Calculated properties

ordered Mg0.5Zn0.25Hg0.25S0.25Se0.75 [Pm], at 4 GPa; HSE06; mean atomic volume 24 Å^3/atom
B2 magnesium oxide, at 12 GPa; AFQMC; mean atomic volume 8 Å^3/atom [lab value: MgO (Fm-3m) at ambient pressure: volume 9.33 Å³/atom (diffraction)]
hafnium zirconium vanadium sulfide (HfZr2VS8) [C222]; MS1; mean atomic volume 24 Å^3/atom
titanium tantalum oxide (TiTaO4) [P21/c]; MACE-MPA-0 (machine-learned potential); mean atomic volume 11 Å^3/atom
NiCdF6 [R-3], +1% uniaxial strain along [0001]; r²SCAN; mean atomic volume 12 Å^3/atom
TaNiSi3 [P2/m]; r²SCAN; mean atomic volume 14 Å^3/atom
chromium iron hydride (CrFeH) [Pmma], ε_biax = -0.75% in the (100) plane; GGA-PBEsol; mean atomic volume 8 Å^3/atom
intermetallic MgZr4Co5 [P4/mmm]; LDA (remark: doubtful); mean atomic volume 15 Å^3/atom